Simulation summary

Within rSCAN, a VCr2O6(001) slab (P42/mnm) (d_slab = 12.8 Å) (remark: doubtful: it includes the strain energy of another functional's geometry) is found to have a surface energy γ of 1.71 J/m^2.
As measured, Cu (Fm-3m) has a mean surface energy of 1.725 J/m² (crystal-vapour). The (0001) surface of hcp Cu (P63/mmc) (16.5 Å film) was studied in GGA-PBEsol, where its surface energy γ equals 1.59 J/m^2.
Within rev-vdW-DF2, Mo(Cr) in TiCrC2 (R-3m) (on 1 of 7 sublattice sites) is found to have a density of states N(E) averaged over approximately E_F ± 0.4 eV of 0.523 states/eV per atom.
Within GGA-PBE, v(Nb) (q = 0) in C15 NbCr2 (24-atom cell, Nb-rich growth conditions) is found to have a defect formation enthalpy ΔH_f of 4.17 eV.
Within rev-vdW-DF2, a freestanding sheet of CdI2-type MgI2 (P-3m1) (3L) is found to have an ionisation energy of 6.49 eV.
In the lab, MgO (Fm-3m) shows a band gap of 7.7 eV (approximate). Within PBE+D3, MgO (Fm-3m) is found to have a calculated E_g (direct) of 4.486 eV.
Within DFT-LDA, a sheet of 2H-WSSe (P63mc) (1 layer) (remark: doubtful) is found to have an ionisation energy of 5.33 eV.
Within GGA-PBEsol, Mg4SnGeSi2N8 (P1) is found to have a V/N of 11.7 Å³/atom.
Within GGA-PBEsol, Fe(Cu) (next to 12 Cu) in Cu3Ge (P-6m2) (doped with 3.7% iron) is found to have a density of states N(E) averaged over approximately E_F ± 0.4 eV of 0.368 states/eV per atom, a spin polarisation near the Fermi level of -24.59 %, a M_tot per cell of 2.964 μB and a highest spin moment of any atom of 2.732 μB.
Within GGA-PBE, a GdPd2P2(100) slab (I4/mmm) (d_slab = 8.2 Å) (remark: doubtful) is found to have a density of states N(E) averaged over approximately E_F ± 0.2 eV of 0.587 states/eV per atom and a spin polarisation near the Fermi level of -19.73 %.
V(Se) (q = 0) (next to 1 Sn and 2 Ta) in TaSnSe4 (P2/m) (24-atom supercell, elemental reference states) was studied in MACE-MPA-0 (machine-learned potential) (remark: doubtful: it includes the strain energy of another functional's geometry), where its defect formation enthalpy ΔH_f equals 1.52 eV.
Within GGA-PBE, Ga(Si) in GeSiS4 (I-4) (on 1 of 5 sublattice sites) is found to have a calculated largest E_g near the Fermi energy of 2.256 eV and a calculated energy gap between occupied and unoccupied states of 0.000 eV.
Within GGA-PBEsol, a sheet of NbSnPtSe2S4 is found to have a calculated bandgap energy of 0.00 eV.
A freestanding sheet of Mo2Se2STe was studied in LAK (remark: doubtful: it includes the strain energy of another functional's geometry), where its heat of formation equals -0.59 eV per atom.
rock-salt SrTe (Fm-3m) was studied in MACE-MPA-0 (machine-learned potential), where its V/N equals 37.9 Å³/atom.
Within SCAN, an Al5P4As(100) slab (I-4) (d_slab = 17.4 Å) is found to have an ionisation energy of 5.35 eV.
Ga3Al5As4Sb4 (P3m1) was studied in r2SCAN+rVV10 (remark: doubtful: it includes the strain energy of another functional's geometry), where its heat of formation equals -0.30 eV per atom.
Within r²SCAN, MgZn3O4 (Pm) is found to have a V/N of 11.9 Å³/atom.
The (001) surface of monoclinic GaAlO3 (C2/m) (22.0 Å film) was studied in DFT-LDA, where its surface energy γ equals 2.40 J/m^2.
Cd(Al) in Ga2AlN2As (P3m1) (on 1 of 4 sublattice sites) was studied in GGA-PBE, where its density of states N(E) averaged over approximately E_F ± 0.4 eV equals 0.093 states/eV per atom.
a CdZnO2(010) slab (Cm) (d_slab = 5.1 Å) was studied in HSE, where its electron affinity (EA) equals 4.27 eV.
In experiments on HfSiO4 (amorphous), the band gap is 6.0 eV. Within HSE06@PBE, HfSiO4 (I41/amd) is found to have a calculated largest E_g near the Fermi energy of 7.257 eV and a calculated energy gap between occupied and unoccupied states of 7.257 eV.
Experimentally, AlN (phase not stated) has an electron affinity of 1.9 eV (clean surface, approximate). Within GGA-PBE, the (11-20) surface of layered hexagonal AlN (P63/mmc) (5.0 Å film) is found to have an electron affinity (EA) of 3.12 eV.
In the lab, bulk SnS2 (P-3m1) shows a smallest direct gap of 2.88 eV (optical measurement). A sheet of 2H-SnS2 (P-3m1) (2 layers) was studied in PBE+D3, where its calculated E_g (direct) equals 1.749 eV.
A freestanding sheet of ZnGa2S4 was studied in GGA-PBEsol, where its a-axis length equals 3.655 Å and its thickness between the outermost atoms equals 8.967 Å.
Within rSCAN, Pb(Al) (next to 2 As and 2 P) in Al4P3As (Amm2) (doped with 12.5% lead) is found to have a calculated largest E_g near the Fermi energy of 0.346 eV and a calculated energy gap between occupied and unoccupied states of 0.000 eV.
HfTiSi4 (Amm2) was studied in PET-MAD-S 1.6 (machine-learned potential), where its Hill-averaged shear modulus G_H equals 96.13 GPa and its modulus of elasticity (Hill average) equals 231.4 GPa.
A (110) film of Fe (about 8 Å thick, with Ru for the outermost Fe) was studied in DFT-LDA, where its vacuum work function equals 5.55 eV.
A (11-20) slab of Rh (thickness ~8 Å, Mo replacing the outermost Rh atoms) was studied in GGA-PBE, where its mean NN distance equals 2.599 Å, its thickness between the outermost atoms equals 6.607 Å and its minimum distance d_min from a substitution site to any atom in the rest of the slab equals 2.596 Å.
Ni(Co) in beta-Co (on 1 of 27 sublattice sites) was studied in GGA-PBEsol, where its ΔE_sub equals -0.03 eV.
double perovskite Sr2AlTaO6 (Fm-3m) was studied in r²SCAN (remark: doubtful: it includes the strain energy of another functional's geometry), where its heat of formation equals -3.35 eV per atom.
The (100) surface plane of cuprostibite (Cu2Sb) (d_slab = 4.0 Å) was studied in GGA-PBEsol, where its vacuum work function equals 4.85 eV.